Computed values

| Crystal | Symmetry | Case | Functional | Remark | Highest zone-center phonon frequency [cm-1] | measured |
|---|---|---|---|---|---|---|
| orthorhombic In2GaN3 | Immm | - | DFT (r2SCAN) | without LO-TO splitting | 560 | - |
| rosiaite-type lead metaantimonate | - | - | PET-OMAD-S (machine-learned potential) | without LO-TO splitting | 619 | - |
| trigonal ZrWSi | P3m1 | - | PET-OMat-S (machine-learned potential) | without LO-TO splitting | 413 | - |
| alpha-tantalum hemicarbide | - | under biaxial strain of -3.6% in the (0001) plane | DFT-PBEsol | without LO-TO splitting | 711 | - |
| InGa3P4 | P-4m2 | - | PET-OMAD-S (machine-learned potential) | without LO-TO splitting | 359 | - |
| rock salt barium sulphide | Fm-3m | - | DFT-PBE | without LO-TO splitting | 137 | highest zone-centre phonon 150 cm⁻¹ (infrared reflection TO mode) |
| rock-salt KCl | Fm-3m | - | DFT-PBEsol | without LO-TO splitting | 142 | highest zone-centre phonon 145.4 cm⁻¹ |
| cubic NbWMoNi | F-43m | - | DFT (LDA) | without LO-TO splitting | 230 | - |
| trigonal Hf2TaC2N | P-3m1 | - | PET-OMAD-S (machine-learned potential) | without LO-TO splitting | 665 | - |
| B2 ruthenium aluminide | Pm-3m | shear strain of +4.5% between the [110] and [001] directions | DFT-PBEsol | without LO-TO splitting | 354 | - |
| tetragonal CdPbS2 | P-4m2 | - | DFT-PBEsol | without LO-TO splitting | 259 | - |
| tetragonal TiTaAl2 | P4/mmm | - | DFT-PBE | without LO-TO splitting | 302 | - |
| hexagonal niobium monocarbide (NbC) | P-6m2 | lattice fixed to that of NbN | DFT (r2SCAN) | without LO-TO splitting | 547 | unstrained NbC (Fm-3m): zone-centre TO phonon 17 THz (zone-centre optical mode, TO and LO not distinguished) |
| WC-type molybdenum phosphide | - | pressurized to 8 GPa | DFT-PBEsol | without LO-TO splitting | 436 | MoP (P-6m2) at ambient pressure: highest zone-centre phonon 409 cm⁻¹ (single crystal, Raman at room temperature) |
| tetragonal Ga2PBi | I-42d | - | DFT-PBEsol | without LO-TO splitting | 342 | - |
| HfZrTi2N4 | I-4m2 | - | DFT-PBEsol | without LO-TO splitting | 578 | - |
| cubic YRh3Al | Pm-3m | - | DFT-PBEsol | without LO-TO splitting | 526 | - |
| tetragonal TiIrAl2 | I-4m2 | - | DFT-PBEsol | without LO-TO splitting | 374 | - |
| hcp hafnium | P6_3/mmc | shear strain of +1.5% between the [0001] and [11-20] directions | DFT (r2SCAN) | without LO-TO splitting | 96 | - |
| AlB2-type NbB2 | P6/mmm | +0.5% uniaxial strain along [0001] | DFT (r2SCAN) | without LO-TO splitting | 800 | - |
| cubic HfPtSi | F-43m | - | RPBE | without LO-TO splitting | 248 | - |
| trigonal Sc2AlN3 | P-3m1 | under biaxial strain of +2% in the (10-10) plane | DFT-PBEsol | without LO-TO splitting | 679 | - |
| B1 barium monoxide | - | pressurized to 3 GPa | DFT-PBEsol | doubtful; without LO-TO splitting | 101 | BaO (Fm-3m) at ambient pressure: highest zone-centre phonon 146 cm⁻¹ (infrared TO mode) |
| alpha-B | R-3m | -2.4% biaxial strain in the (10-10) plane | DFT-PBEsol | without LO-TO splitting | 1254 | - |